Calculated properties

We ran revPBE on a Ta atom occupying a Si lattice site (Ta$_{\mathrm{Si}}$) in SiGe [Pmma, no. 51] (sublattice concentration 1/16) and found that its net spin moment of the cell is 0.926 μB and its largest spin moment on one atom is 0.860 μB.
When WP$_2$ (100) [C2/m, no. 12] (t$_{film}$ = 14.8 Å) is calculated with DFT-PBEsol, the surface energy is 1.80 J/m².
When AuAsO4 [C2/c] is calculated with DFT-PBE, the calculated widest gap near the Fermi level is 1.801 eV and the calculated gap between filled and empty levels is 1.801 eV.
When HfGe2N4 [R3m] is calculated with SevenNet-l3i5 (machine-learned potential), the formation energy is -0.42 eV per atom.
We ran DFT-PBEsol on AlN (11$\bar{2}$0) (t$_{film}$ = 6.2 Å) and found that its electron affinity is 3.10 eV. Measurements on AlN (P63mc) find an electron affinity of 1.9 eV.
We ran HSE06@PBE on the (100) surface of InAl2P3 [Cmc21] (6.0 Å film) and found that its calculated band gap is 2.04 eV.
When Zn$_5$BeO$_6$ [P31m, no. 157] is calculated with MACE-MPA-0 (machine-learned potential), the volume is 11.4 Å³ per atom.
When TiN (001) (t$_{film}$ = 8.5 Å) is calculated with DFT-PBE, the work function is 2.81 eV. Measurements on TiN (Fm-3m) find a work function of 3.75 eV.
When Al$_4$As$_3$P [P$\bar{4}$3m, no. 215] is calculated with GFN1-xTB (tight binding), the volume is 21.5 Å³ per atom.
We ran DFT-PBE on the (11-20) surface of Hg2Zn2S3Se [P3m1] (8.2 Å film) and found that its mean distance to the nearest neighbour is 2.400 Å, its distance between the film's outermost nuclei is 6.844 Å and its shortest distance between two atoms is 2.283 Å.
We ran DFT-PBEsol on Ni$_3$Pt$_2$ [C2/m, no. 12] and found that its volume is 12.4 Å³ per atom.
When β-GaS [P63/mmc] is calculated with r2SCAN+D3(BJ), the volume is 21.6 Å³ per atom. In the lab, GaS (P63/mmc) shows a volume of 21.57 Å³/atom (diffraction).
When a Hg atom occupying an In lattice site (Hg$_{\mathrm{In}}$) (site 1 of 2) in GaInP$_2$ [R3m, no. 160] (sublattice concentration 1/8) is calculated with RPBE (remark: doubtful: the moment doesn't fit the electron count, so bands are partly filled on this k-mesh), the net spin moment of the cell is 0.554 μB and the largest spin moment on one atom is 0.050 μB.
When GaAl$_5$N$_6$ [C2/m, no. 12] is calculated with DFT-PBEsol, the electron effective mass is 0.44 electron masses.
When the (0001) surface of C40 NbSi2 [P6222] (10.9 Å film) is calculated with DFT (LDA) (remark: doubtful: it includes the strain energy of another functional's geometry), the surface energy is 2.62 J/m².
We ran DFT-PBE on WC-type VN (11$\bar{2}$0) [P$\bar{6}$m2, no. 187] (t$_{film}$ = 4.1 Å) and found that its density of states within about 0.2 eV of the Fermi level is 1.070 states/eV per atom.
We ran DFT-PBEsol on ZrHfC$_2$ (10$\bar{1}$0) [R$\bar{3}$m, no. 166] (t$_{film}$ = 3.8 Å) and found that its electron affinity is 3.25 eV.
When SnInNb$_6$ [Pm$\bar{3}$, no. 200] is calculated with DFT-PBE (remark: doubtful), the density of states within about 0.4 eV of the Fermi level is 1.185 states/eV per atom.
We ran DFT-r2SCAN on a sheet of In3GaSe3S (remark: doubtful) and found that its ionization energy is 6.22 eV.
We ran RPBE on the (010) surface of TiTa [Cmmm] (9.2 Å film) and found that its work function is 4.00 eV.
When a neutral S self-interstitial (S$_{\mathrm{i}}$) in antifluorite Na$_2$S [Fm$\bar{3}$m, no. 225] (48-atom cell, S-rich growth conditions) is calculated with DFT-PBE (remark: doubtful: it includes the strain energy of another functional's geometry), the formation energy is 1.17 eV.
We ran DFT-PBEsol on Sn$_2$CoMnO$_6$ [R3, no. 146] (remark: not the ground state) and found that its density is 6.432 g/cm³, its mean distance to the nearest neighbour is 2.050 Å, its lattice constant a is 5.310 Å, its lattice constant c is 14.18 Å, its mean distance from Co to its 6 nearest neighbours is 2.110 Å and its mean distance from Mn to its 6 nearest neighbours is 2.174 Å.
We ran DFT-r2SCAN on a neutral Zn vacancy (site 1 of 2) in CdZnO2 [P3m1] (32-atom cell, from the pure elements) and found that its formation energy is 6.18 eV.
We ran r2SCAN+D3(BJ)-ATM on P substituting for S (site 2 of 5) in a sheet of Hf2Zr3S10 (1 in 20) (remark: doubtful: it includes the strain energy of another functional's geometry) and found that its substitution energy is 3.22 eV.